GGA-PBE predicts that neutral antisite tin on the manganese sublattice (Sn_Mn) in ilmenite-type manganese metastannate (R-3, #148) (40 atoms/cell) has a M_tot per cell of 5.001 μ_B and a maximum site-projected spin moment of 4.435 μ_B. LAK predicts that a neutral niobium-site vacancy (V_Nb) in niobium dioxide (I4_1/a, #88) (Nb-rich case, periodic cell with 24 atoms) (remark: doubtful: it includes the strain energy of another functional's geometry) has a defect formation energy of 2.80 eV. r2SCAN meta-GGA predicts that rubidium at the barium position (Rb_Ba) in double perovskite MoMnBa2O6 (x_Rb = 25%) has a ⟨d⟩ from the doped site to its 12 NNs of 2.898 Å and a relative change in volume per atom of -2.843 %. DFT-LDA predicts that the (11-20) surface of Si2CGe (P3m1) (3.4 Å film) has a D(E) averaged from about 0.2 eV below to about 0.2 eV above EF of 0.111 states/eV per atom. r2SCAN meta-GGA predicts that Zr substituting for Ta (site 1 of 2) in Ta4NbVC4 (C2/m) (12.5% Zr) has a cell parameter a of 14.89 Å, a b of 3.138 Å, a c-axis lattice parameter of 5.431 Å, a ⟨d⟩ from the doped site to its 3 NNs of 2.253 Å and a relative change in volume per atom of 1.545 %. GGA-PBE predicts that the (111) surface of YB6 (Pm-3m) (4.7 Å film) has a surface energy γ of 1.51 J/m². HSE06@PBE gives a (010)-oriented gallium tantalate surface (Pmc2_1, #26) (15.0-Å-thick slab) an electron affinity (EA) of 4.16 eV. DFT-LDA gives selenium at the arsenic position (Se_As) in GaInAsSb (R3m, #160) (substituted fraction x = 1/7) a cell parameter a of 4.315 Å, a c-axis lattice parameter of 20.98 Å, a ⟨d⟩ from the doped site to its 4 NNs of 2.690 Å and a relative change in volume per atom of 1.359 %. rev-vdW-DF2 gives antimony at the tellurium position (Sb_Te) (next to 6 Ge) in Sc2Ge2Te5 (P-3m1, #164) (substituted fraction x = 1/20) a cell parameter a of 4.152 Å, a c-axis lattice parameter of 17.08 Å, a ⟨d⟩ from the doped site to its 6 NNs of 2.877 Å and a relative change in volume per atom of -0.746 %. GGA-PBE predicts that the (100) surface of SrAgSeF (P4/nmm) (8.4 Å film) has an electron affinity (EA) of 2.94 eV. GGA-PBEsol gives a (0001)-oriented Ag2Li surface (P-3m1, #164) (6.8-Å-thick slab) a work function Φ of 4.30 eV. GGA-PBE predicts that silver antimonate (R-3c, #167) (remark: doubtful) has a formation energy of -0.90 eV/atom. rVV10 gives ZrSnS4 (P2/m) a volume per atom of 23.5 A^3/atom. GGA-PBEsol gives fluorine at the oxygen position (F_O) (next to 4 Mg and 2 Zn) in ZnMg4O5 (C2/m, #12) (x_F = 20%) a cell parameter a of 10.19 Å, a b of 2.977 Å, a c-axis lattice parameter of 7.836 Å, a ⟨d⟩ from the doped site to its 6 NNs of 2.338 Å and a relative change in volume per atom of 8.410 %. r2SCAN meta-GGA predicts that a (110)-oriented half-Heusler NiScSb surface (F-43m, #216) (10.7-Å-thick slab) (remark: doubtful: the gap is so narrow that the bands may be crossed or inverted) has a theoretical VBM–CBM gap of 0.06 eV. Experiment gives bulk NiScSb (F-43m) a band gap of 0.38 eV (Arrhenius fit of resistivity). GGA-PBE predicts that a (11-20)-oriented Pb2CGe surface (R3m, #160) (4.1-Å-thick slab) has a mean distance to the closest neighbouring atom of 2.358 Å, a film thickness measured between the outermost atomic centers of 3.326 Å and a min. internuclear distance of 2.213 Å. GGA-PBE predicts that F substituting for O (site 1 of 2) in ScCu2InO4 (C2/m) (under -0.75% of biaxial strain in the (001) plane (on the ordered crystal's own axes), 1 in 16) has a theoretical widest band gap in the vicinity of the Fermi level of 0.591 eV and a theoretical E_LUMO − E_HOMO of 0.000 eV. GGA-PBE predicts that a neutral hafnium-site vacancy (V_Hf) (site 1 of 2) in ZrHf3N4 (Cm, #8) (40-site supercell, all Δμ = 0 relative to the elemental phases) has a defect formation energy of 3.48 eV. GGA-PBE gives silicon at the germanium position (Si_Ge) in magnesium germanium phosphide (Pna2_1, #33) (substituted fraction x = 1/8) a theoretical widest band gap in the vicinity of the Fermi level of 1.411 eV and a theoretical E_LUMO − E_HOMO of 1.411 eV. Experiment gives undoped MgGeP2 (sphalerite, F-43m) a band gap of 2.0 eV. PBE+D3(BJ) gives a 2D sheet of ZrHfSe2Te2 (Cm, #8) (number of layers: 2) a mean distance to the closest neighbouring atom of 2.735 Å, a vertical distance between the top and bottom atoms of 9.778 Å and a mean layer spacing of 6.376 Å. MS2 gives the (111) surface plane of purple plague (AuAl2) (Fm-3m, #225) (6.9-Å-thick slab) a work function Φ of 4.41 eV. PBE+D3(BJ) gives LiH4N3C3O4 (P-1, #2) a me* of 2.95 m_e. GGA-PBE predicts that a neutral H vacancy in K2PtH6 (Fm-3m) (36-atom cell) has a M_tot per cell of 1 μ_B and a maximum site-projected spin moment of 0.289 μ_B. GGA-PBEsol predicts that the (110) surface of TiMoN (I41md) (5.9 Å film) has a surface energy γ of 2.96 J/m².